Simulation summary

Crystal	Symmetry	System	experiment	Theory	Result
cubic KRuCl6	F-43m, cubic	-	-	r2SCAN+rVV10	volume 27.8 Å³/atom
tetragonal Na3TlBi2	I4_1/amd, tetragonal	-	-	r2SCAN	net moment 0.00 μB/atom
TaAl3B5	P-3m1	-	-	PBE	density 5.65 g/cm³; energy above competing phases 32 meV/atom; cohesive energy 5.73 eV/atom; states at Fermi level 0.25 per eV per atom
tetragonal Tl2CoPdF6	P4/mmm, tetragonal	-	-	r2SCAN+U fit to orders, Monte Carlo	Néel temperature by the fit to orders 555 K
tetragonal SrLa2H8	I4/mmm, tetragonal	-	-	the Bethe-Salpeter equation (on r2SCAN's bands)	binding energy of the lowest singlet exciton by the Bethe-Salpeter equation 0.199 eV; height of the first bright exciton above the lowest singlet 0.000 meV; total oscillator strength of the first bright exciton 0.83 per nm³; best-polarised oscillator strength of the first bright exciton 2.5 per nm³; height of the lowest singlet exciton above the lowest triplet 24.6 meV
triclinic RbFeSi2O6	P1, triclinic	-	-	r2SCAN+U	volume 16.1 Å³/atom
La5Pt2Pb	I4/mcm	-	-	PBE	energy of formation -0.80 eV/atom
cubic BeO	Fm-3m, cubic	-	BeO (P63mc): shear modulus = 161.8 GPa (polycrystal, 298 K); BeO (wurtzite, P63mc): Young's modulus = 310 GPa (ceramic, 298 K)	PBE	shear modulus 145 GPa; Young's modulus 362 GPa
tetragonal YBi2O4Br	P4/mmm, tetragonal	-	-	r2SCAN+rVV10	density 7.90 g/cm³; energy above competing phases -83 meV/atom; cohesive energy 5.02 eV/atom
hexagonal BaTiS3	P6_3/mmc, hexagonal	element: Ba	BaTiS3 (hexagonal room-temperature phase, P63cm): highest zone-centre phonon = 385 cm⁻¹ (300 K, polarized Raman)	PBEsol, harmonic	lowest optical phonon at Γ (negative if imaginary) by PBEsol -124 cm⁻¹; highest phonon at Γ without the LO shift by PBEsol 450 cm⁻¹; lowest phonon among the waves that double the cell (negative if imaginary) by PBEsol -106 cm⁻¹; most imaginary phonon (negative, or 0 if there is none) by PBEsol -124 cm⁻¹; top of the phonon spectrum by PBEsol 450 cm⁻¹
orthorhombic Li3Ag2F10	Cmm2, orthorhombic	-	-	r2SCAN	energy of formation -1.87 eV/atom
orthorhombic Co2TeO6	P2_12_12, orthorhombic	-	-	r2SCAN+U	volume 10.1 Å³/atom
Ru2TiSi	Fm-3m	-	-	r2SCAN	shear modulus 149 GPa; Young's modulus 377 GPa
orthorhombic BaCaThO4	Pmc2_1, orthorhombic	-	-	r2SCAN	density 6.50 g/cm³; energy above competing phases 97 meV/atom; cohesive energy 6.48 eV/atom
monoclinic Ra2YInO5	P2_1/m, monoclinic	-	-	r2SCAN	volume 18.7 Å³/atom
cubic LiBa2In	Fm-3m, cubic	-	-	r2SCAN	volume 39.9 Å³/atom